Computed values

rutile-type chromium dioxide, ε_biax = -2.4% in the (110) plane | PET-OMat-S (machine-learned potential) | atomic volume 9.6 Å3/atom; vs experiment: unstrained CrO2 (P42/mnm): volume = 9.50 Å³/atom (diffraction)
SiSn (P63mc), under an applied pressure of 6 GPa | PBEsol | atomic volume 24.9 Å3/atom
cubic perovskite AlBiO3 | PBE | theoretical electronic band gap 1.52 eV
Ho5Mn3Co18B4 (P6/mmm) | PBE (remark: 4f levels left out) | theoretical Eg sampled on the k-grid (possibly larger than the full-zone gap, set to 0 when less than 0.1 eV) 0.00 eV